Calculated properties

Formula & Space group & Case & Functional & Remark & Result & measured \\
\hline
PtSeTe & P3m1 & neutral Se-on-Te antisite, 27-atom cell, from the pure elements & DFT (PBEsol) & - & formation enthalpy 0.1 eV & - \\
Mo$_{2}$Co & I4/mcm, tetragonal & (101) facet, 7.4 Å thin film & DFT (PBEsol) & - & ⟨d$_{NN}$⟩ 2.413 Å; film thickness measured between the outermost atomic centers 5.769 Å; minimum interatomic distance 2.356 Å & - \\
Hf$_{2}$CSn MAX phase & P6$_{3}$/mmc, hexagonal & neutral N interstitial, relative to the pure elements, supercell of 32 atoms & DFT (PBE) & doubtful: it includes the strain energy of another functional's geometry & formation enthalpy 0.4 eV & - \\
WMoSe$_{2}$Te$_{2}$ & P3m1, trigonal & neutral Te vacancy (site 3 of 4), simulation box of 36 atoms & HSE06@PBE & - & computed width of the largest electronic gap close to E$_{F}$ 0.566 eV; computed gap between the highest occupied and lowest unoccupied levels 0.566 eV & - \\
PbSiGe$_{2}$ & P3m1, trigonal & (11$\bar{2}$0) facet, 8.3 Å thin film & DFT (PBEsol) & - & E$_{vac}$ − E$_{CBM}$ 4.4 eV & - \\
ThCr2Si2-type BaRu2As2 & I4/mmm & (101) surface, 7.9 Å film & DFT (PBE) & - & specific surface energy 1.2 J m-2 & - \\
CoNi$_{3}$Ag$_{4}$Cu$_{8}$ & P3m1, trigonal & - & EAM (force field) & - & Voigt–Reuss–Hill shear modulus 30.17 GPa; VRH-averaged elastic modulus E 83.58 GPa; elastic modulus C$_{11}$ 153.3 GPa; elastic modulus C$_{12}$ 106.8 GPa; elastic modulus C$_{13}$ 88.08 GPa; elastic modulus C$_{33}$ 225.3 GPa & - \\
GaAlBi$_{2}$ & P$\bar{4}$m2, tetragonal & Ge at the Ga position, 1 out of 8 & optB88-vdW & doubtful: it includes the strain energy of another functional's geometry & substitution energy 0.5 eV & - \\
beta-Sn$_{3}$N$_{4}$ & - & - & PET-MAD-S 1.6+D3(BJ) (machine-learned potential) & - & Voigt–Reuss–Hill shear modulus 30.08 GPa; VRH-averaged elastic modulus E 83.16 GPa; elastic modulus C$_{11}$ 145.7 GPa; elastic modulus C$_{12}$ 112.1 GPa; elastic modulus C$_{13}$ 73.56 GPa; elastic modulus C$_{33}$ 260.5 GPa & Sn3N4 (γ, spinel, Fd-3m): shear modulus 64 GPa (nanoindentation) \\
Hf$_{2}$ZnHgO$_{6}$ & R3, rhombohedral & - & DFT (PBEsol) & - & mean atomic volume 12 Å³/atom & - \\
Sc$_{2}$Se$_{2}$Te & - & As at the Te position in a sheet, 1 out of 7 & DFT (PBEsol) & - & work function φ 6.0 eV & - \\
TiGeSi & C2/c, monoclinic & (001) facet, 6.5 Å thin film & DFT (PBE) & - & ⟨d$_{NN}$⟩ 2.568 Å; film thickness measured between the outermost atomic centers 4.771 Å; minimum interatomic distance 2.459 Å & - \\
4H-SiC & - & neutral C vacancy (site 2 of 2), 32-atom supercell at -0.75% equibiaxial strain parallel to (0001), C-rich growth conditions & DFT (r2SCAN) & doubtful: it includes the strain energy of another functional's geometry & formation enthalpy 4.7 eV & - \\
CdSb-type ZnSb & - & - & DFT (LDA) & - & computed gap between the highest occupied and lowest unoccupied levels 0.000 eV & - \\
CdI2-type FeBr2 & P-3m1 & Sb substituting for Fe, 25% Sb & rev-vdW-DF2 & - & a 3.824 Å; unit-cell parameter c 6.225 Å; mean dopant–neighbour distance over the 6 closest atoms 2.800 Å; relative change in mean atomic volume 8.482 % & - \\
PbSi$_{2}$C$_{3}$ & Imm2, orthorhombic & (100) facet, 4.9 Å thin film & PW91 & doubtful: it includes the strain energy of another functional's geometry & specific surface energy 1.9 J m-2 & - \\
matlockite-type BaFCl & P4/nmm, tetragonal & Se at the Cl position, 1 out of 8 & DFT (LDA) & - & computed width of the largest electronic gap close to E$_{F}$ 4.438 eV; computed gap between the highest occupied and lowest unoccupied levels 0.000 eV & - \\
Zr2Ti2NbN5 & C2/m & - & PET-MAD-S 1.6 (machine-learned potential) & - & enthalpy of formation -1.8 eV atom⁻¹ & - \\
In$_{2}$PAs & P3m1, trigonal & - & PBE0@PBE & - & computed minimum direct band gap 1.403 eV & - \\
Al3PAs2 & Cm & - & hybrid DFT (HSE06) & - & computed width of the largest electronic gap close to E$_{F}$ 2.140 eV; computed gap between the highest occupied and lowest unoccupied levels 2.140 eV & - \\
β-RuP4 & P-1 & neutral P vacancy (site 2 of 6), 30-atom cell & DFT (PBEsol) & doubtful: the moment doesn't fit the electron count, so bands are partly filled on this k-mesh & total spin moment per cell 0.671 μB; maximum atom-resolved spin moment 0.074 μB & - \\
Mo$_{4}$Se$_{5}$S$_{3}$ & Cm, monoclinic & neutral Se vacancy (site 5 of 5), simulation box of 24 atoms & GFN1-xTB (tight binding) & doubtful: it relaxed to a cell whose proportions differ from the given one's by over 8% & computed width of the largest electronic gap close to E$_{F}$ 0.333 eV; computed gap between the highest occupied and lowest unoccupied levels 0.333 eV & - \\
CdZnO$_{2}$ & Pmn2$_{1}$, orthorhombic & neutral O self-interstitial, relative to the pure elements, supercell of 32 atoms & r2SCAN+rVV10 & doubtful: it includes the strain energy of another functional's geometry & formation enthalpy 1.3 eV & - \\
MoC & F-43m & (110) surface, 4.9 Å film & DFT (PBEsol) & - & specific surface energy 2.0 J m-2 & - \\
Pt3Cu & Pmmm & - & DFT (PBE) & - & mean atomic volume 15 Å³/atom & - \\
Bi$_{2}$Se$_{2}$IBr & Pmn2$_{1}$, orthorhombic & - & DFT (r2SCAN) & - & computed band gap 1.8 eV & - \\
GaAlP$_{2}$ & P3m1, trigonal & neutral Al vacancy (site 3 of 3), simulation box of 36 atoms & DFT (PBE) & doubtful & total spin moment per cell 0.924 μB & - \\
ScTaO4 & Cmc21 & - & DFT (PBEsol) & - & enthalpy of formation -3.1 eV atom⁻¹ & - \\
TlBiTe$_{2}$ & R$\bar{3}$m, rhombohedral & (10$\bar{1}$0) facet, 4.0 Å thin film & DFT (PBE) & - & computed band gap 0.0 eV & - \\
InGaSeTe & R3m & - & PBE+D3 & - & mean atomic volume 31 Å³/atom & - \\
MgZn3Si4O12 & C2 & - & DFT (PBEsol) & - & m$_{e}$* 0.47 mₑ & - \\
3R-WS$_{2}$ & - & 2D form, 1L & r2SCAN+rVV10 & - & valence band maximum below the vacuum level 5.9 eV & WS2 (R3m): ionisation energy 5.74 eV (film, 1 layer) \\